Simulation summary

Compound; Space group; System; expt.; Method; Remark; Result
Ni4SnSb; P4mm; +1.5% [001]/[110] shear strain; -; r2SCAN+rVV10; -; "N(E) within ~0.2 eV of E_F 0.646 states/eV per atom; energy relative to the unstrained structure 0.458 meV/atom; shear stress τ 0.688 GPa"
WZn6; Fm-3m; -; -; r²SCAN; -; volume 15.8 Å³/atom
ReNiSn; F-43m; -; -; LDA; -; net magnetization 0.43 μB/atom
Cu2TlAlSe4; Aem2; -; -; LDA; -; N(E) within ~0.4 eV of E_F 0.178 states/eV per atom
SnSi6C3Ge4; Cm; -; -; GGA-PBEsol; -; N(E) within ~0.4 eV of E_F 0.189 states/eV per atom
RbMgSb; P4/nmm; -; -; HSE; -; bulk elastic modulus 22 GPa
Ti3Pd13; P-6m2; -; -; MACE-MPA-0 (machine-learned potential); -; formation energy from the elements -0.50 eV atom⁻¹
MoInO4; Cmmm; -; -; PBEsol+SOC; -; net magnetization 0.17 μB/atom
Cu2PbTe3; Imm2; P = 2 GPa; -; HSE; -; volume 28.7 Å³/atom
Nd2MnReSn2; P-4m2; at 3 GPa; -; GGA-PBEsol; doubtful; calculated band gap 0.00 eV
ErAgTe2; P-42_1m; P = 4 GPa; ErAgTe2 (tetragonal, AgGdTe2 type, P-421m) at ambient pressure: density = 7.6 g/cm³ (single crystal, X-ray); GGA-PBEsol; -; "a 6.730 Å; theoretical density 8.522 g/cc; mean distance to the closest neighbouring atom 2.840 Å; shortest Ag nearest-neighbour distance 2.820 Å; distance from Ag to its farthest first-shell neighbor 2.820 Å; ΔV/V_0 -8.626 %"
CuZnHgBSe4; I-4; -; -; PET-OMAD-S (machine-learned potential); -; bulk elastic modulus 71 GPa
NbGe; Immm; uniaxial strain ∥ [100]: -1.5%; -; PET-MAD-S 1.6 (machine-learned potential); -; volume 17.3 Å³/atom
Ti2Sb; P63/mmc; -; -; HSE; -; volume 17.8 Å³/atom
MnPdGa2; P4/mmm; -; -; LDA; not the ground state; net magnetization 0.51 μB/atom
Mg6Te5Se; C2/m; -; -; SevenNet-l3i5 (machine-learned potential); -; volume 25.7 Å³/atom
Ba2ZnSeO6; Fm-3m; -; -; HSE; -; volume 12.6 Å³/atom
GaPdMn2N; P4/mmm; on the lattice of FePdMn2N; -; HSE; -; calculated band gap 0.00 eV
C22H14N2O2S; C2/c; +1.6% (100) biaxial strain; C22H14N2O2S (C2/c): a = 19.249, b = 11.102, c = 8.547 Å (single crystal, 293.1 K, single-crystal X-ray diffraction, on the paper's own axes); r2SCAN+D3(BJ); -; "a 19.00 Å; b-axis length 11.08 Å; c-axis length 8.549 Å; theoretical density 1.428 g/cc; mean distance to the closest neighbouring atom 1.175 Å; shortest O nearest-neighbour distance 1.434 Å"
InAl2As3; Imm2; -; -; GGA-PBEsol; -; "Hill shear modulus 34.79 GPa; Hill-averaged Young's modulus 88.90 GPa; Poisson's ratio (Voigt–Reuss–Hill average) 0.278; Vickers hardness (empirical model) 5.254 GPa; polycrystalline P-wave velocity 5.042 km/s"
BaGeO3; R-3m; using the BaSiO3 cell parameters; -; HSE; -; bulk elastic modulus 200 GPa
NiAl3; Pmmm; -1.6% (001) biaxial strain; -; vdW-DF; -; volume 14.7 Å³/atom
WRu2Zn; P4/mmm; using the WCo2Zn cell parameters; -; WC; -; "N(E) within ~0.2 eV of E_F 0.882 states/eV per atom; mean carrier speed at the Fermi energy 5.221 10⁵ m/s"
Na2LiCoH6; P-3m1; -; -; LDA; -; CBM effective mass 0.67 mₑ
Hf2NbMo3; R-3m; -; -; HSE; -; N(E) within ~0.2 eV of E_F 0.451 states/eV per atom
V5Se2; I4/mmm; -; -; r2SCAN+D3(BJ); without LO-TO splitting; highest phonon wavenumber at q = 0 (without LO–TO splitting) 331 cm^-1
Ca3YPt4; I4/mmm; -1.5% uniaxial strain along [001]; -; r2SCAN+D3(BJ); -; "N(E) within ~0.2 eV of E_F 0.296 states/eV per atom; energy relative to the unstrained structure 1.178 meV/atom; uniaxial stress (+ tensile, − compressive) -1.229 GPa"
IrPbTe4; P2/m; -; -; OFR2; -; N(E) within ~0.2 eV of E_F 0.457 states/eV per atom
Li4IrAuIn2; P-6m2; -; -; HSE; -; formation energy from the elements -0.30 eV atom⁻¹
CuAs2O6; P-1; -2.4% uniaxial strain along [010], other dimensions held; -; rev-vdW-DF2; -; net magnetization 0.11 μB/atom
Hf2Zr2RuRh3; Pm; Amm2-type order, 20% pairs of dissimilar atoms; -; r²SCAN; -; "N(E) within ~0.4 eV of E_F 0.447 states/eV per atom; total energy minus that of the Amm2 configuration in which 40% of pairs are unlike 28.22 meV/atom"
MgCd3Se4; P2_1/m; using the MgCd3S4 cell parameters; -; HSEsol; -; calculated minimum direct band gap 0.813 eV